DFT results

Measurements on MnF3 (triclinic, distorted rhombohedral, P-1) find a density of 3.66 g/cm³ (powder, X-ray diffraction). r²SCAN+U gives MnF3 (C2/m) a mass density of 3.67 g/cm^3 and a decomposition energy ΔEd (compound minus competing phases) of 83 meV/atom. DFT (PBE) predicts that CaNaO₃Sb (P6₃, no. 173) has a net spin moment of 0.00 μB/atom. HSE06 hybrid DFT gives Tl2CdSnTe4 (I-42m) a calculated band gap of 0.78 eV. DFT (PBE) gives CsLaIrO6 (P312) a max. atomic moment of 0.34 μ_B, a saturation magnetic polarisation Js of 0.00 T and an energy advantage of parallel spin alignment over the best alternative arrangement of -3 meV per magnetic atom. r2SCAN meta-GGA gives Li4MoO5 (P-1) a compression modulus of 87 GPa. r2SCAN meta-GGA gives AlB₂CrFe (Cmcm, no. 63) a formation enthalpy of -0.34 eV/atom. Experimentally, Li2GeO3 (Cmc21) has a density of 3.53 g/cm³ (orthorhombic). DFT-LDA gives Li2GeO3 (Cmc21) a mass density of 3.69 g/cm^3. r²SCAN+rVV10 gives K3P7S19 (P1) a mean atomic volume of 24.1 Å^3/atom. r2SCAN meta-GGA predicts that Ag₂F₆Xe (Cmce, no. 64) has a net spin moment of 0.00 μB/atom. DFT (PBE) gives LaNb₆S₈ (R-3, no. 148) a mass density of 5.33 g/cm^3, a decomposition energy ΔEd (compound minus competing phases) of 128 meV/atom, a cohesive energy Ec of 5.84 eV/atom and a total density of states (TDOS) at EF of 0.72 per eV per atom. In the lab, O3V2 (C2/c) shows an ordered moment of 1.2 μB (monoclinic, for V, neutron diffraction). r2SCAN meta-GGA gives monoclinic O₃V₂ a max. atomic moment of 1.42 μ_B and a spin polarization ratio at the Fermi energy (absolute value) of 0.0 %. r²SCAN+rVV10 predicts that natisite-type GeLi₂O₅Ti has a mean atomic volume of 10.6 Å^3/atom. r²SCAN+rVV10 predicts that I₆TcV (P31m, no. 157) has a net spin moment of 0.00 μB/atom. r2SCAN meta-GGA gives BaHg₂O₄Sr (R-3m, no. 166) a G of 12 GPa and an elastic modulus of 33 GPa. Experiment gives B2O3 (amorphous) an optical gap of 7.2 eV. r²SCAN0 predicts that B₂O₃ (P3₂, no. 145) has a calculated band gap of 11.95 eV. Measurements on Ni0.75Pd0.25 (alloy, Fm-3m) find a saturation moment per atom of 0.59 μB. r2SCAN meta-GGA predicts that Ni₃Pd (R-3m, no. 166) has a max. atomic moment of 0.95 μ_B, a saturation magnetic polarisation Js of 0.67 T, a spin polarization ratio at the Fermi energy (absolute value) of 74 % and an energy advantage of parallel spin alignment over the best alternative arrangement of 31.6 meV per magnetic atom. r2SCAN meta-GGA predicts that Ge₃La₂Pt₃Th (Amm2, no. 38) has a net spin moment of 0.00 μB/atom. r2SCAN meta-GGA gives CCaNi₂ (P6₄22, no. 181) a mean atomic volume of 12.6 Å^3/atom. HSE06 hybrid DFT predicts that Cs₂Pd₂Se₄Te (Fmmm, no. 69) has a calculated band gap of 1.11 eV. r²SCAN+U gives BeMnNiO₄ (Pnma, no. 62) a compression modulus of 213 GPa. r2SCAN meta-GGA gives Lu2ZnTiO6 (R3) a mean atomic volume of 12.0 Å^3/atom. r2SCAN meta-GGA predicts that O₄PbRa₂ (Pbam, no. 55) has a first-stage gravimetric O₂ release capacity of 2.2 %. r2SCAN meta-GGA gives AuLa₂O₄Rb₃ (R-3m, no. 166) a formation enthalpy of -2.26 eV/atom. HSE06 hybrid DFT predicts that double perovskite O₆SbSr₂Y has a calculated smallest direct band-gap energy Eg,dir of 5.85 eV. constrained RPA (on r²SCAN's bands without spin) gives K2NaMoF6 (Fm-3m) (bands: r2scan) an on-site Coulomb repulsion U in the frontier d bands from constrained RPA of 6.2 eV, a JH (cRPA, frontier d bands) of 0.38 eV, a cRPA U/W ratio of the frontier d bands of 37.96 and a ratio (cost of electron transfer between two ions)/(orbital broadening by hopping) of 46.12. r²SCAN+rVV10 gives Sr(N3)2 (Fddd) a mean atomic volume of 14.6 Å^3/atom. the RPA on formation and cohesion (on PBEsol's orbitals) gives Ga₂Li₅ (R-3m, no. 166) a formation energy E_f at the RPA level of -0.26 eV/atom and a RPA cohesive energy of 2.06 eV/atom. DFT (PBE) gives TbB3O6 (R3) a mass density of 5.73 g/cm^3. r2SCAN meta-GGA gives TaCoB (Pnma) (remark: the magnetic order is undecided) a net spin moment of 0.14 μB/atom. r²SCAN+U gives BaCaFe₄O₇ (Cc, no. 9) a mean atomic volume of 14.0 Å^3/atom. r²SCAN+U predicts that Al₄Cr₂Mn₃O₁₂ (I4₁/amd, no. 141) has a mass density of 4.43 g/cm^3 and a decomposition energy ΔEd (compound minus competing phases) of 1 meV/atom. r²SCAN+rVV10 predicts that Ca₇NOSb₃ (I4mm, no. 107) has a net spin moment of 0.00 μB/atom.